ordered Hg0.4Zn0.6S0.4Te0.6 (R3m), under biaxial strain of +0.5% in the (10-10) plane; PET-OMat-S (machine-learned potential); V/N 29 Å³ per atom
sodium silver chloride (NaAg2Cl3) (Immm); LDA; V/N 21 Å³ per atom
BiSbO4 (I41/a); vdW-DF2; V/N 15 Å³ per atom [experimental value: BiSbO4 (C2/c): volume = 12.86 Å³/atom (293 K, diffraction)]
Sr4NiPtCu2P4 (Imm2); PBEsol; V/N 20 Å³ per atom
TaRu3 intermetallic (Pm-3m); LDA; V/N 14 Å³ per atom
ZnGa2SSe3 (P1); MS-B86bl; V/N 24 Å³ per atom
Sc4SbTe4 (C2/m), -3% uniaxial deformation along [001]; r2SCAN; V/N 28 Å³ per atom
lithium silver niobium oxide (LiAgNb2O6) (R3); MACE-MPA-0+D3(BJ) (machine-learned potential); V/N 12 Å³ per atom